First-principles data

ilmenite-type ZnSiO3 (space group No. 148) / r²SCAN / atomic volume: 9.0 A^3/atom [measured: ZnSiO3 (C2/c): volume = 11.05 Å³/atom (diffraction)]
AlWN2 (space group No. 156) / MACE-MPA-0 (machine-learned potential) / atomic volume: 11.1 A^3/atom
Nb3MoN4 (space group Pmm2) / PET-OMat-S (machine-learned potential) / atomic volume: 10.9 A^3/atom
delta-Ni2Al3 / EAM (force field) / atomic volume: 15.7 A^3/atom
AlGaPSb (space group No. 156) / PBEsol / atomic volume: 24.5 A^3/atom
MgKCsTe2 (space group No. 115) / PBEsol / atomic volume: 40.8 A^3/atom
CsRbLi4Cl6 (space group C2/m), +1% biaxial strain in the (001) plane / SevenNet-l3i5 (machine-learned potential) / atomic volume: 25.0 A^3/atom
In2CdTe4 (space group No. 40) / r²SCAN / atomic volume: 36.5 A^3/atom [measured: In2CdTe4 (I-4): volume = 34.10 Å³/atom (diffraction)]